RPBE gives Ir2B3 [C2/m] (+1.5% uniaxial strain along [001], other dimensions held) a density of states within about 0.2 eV of the Fermi energy of 0.317 states/eV per atom.
BKS (force field) predicts that alpha-quartz SiO2 [P3_221] (+2% biaxial strain in the (0001) plane) (remark: without LO-TO splitting) has a highest optical phonon frequency at Γ of 1227 cm⁻¹. In the lab, unstrained SiO2 (P3221) shows a highest zone-centre phonon of 1157 cm⁻¹ (1.5 K, infrared reflectivity fit).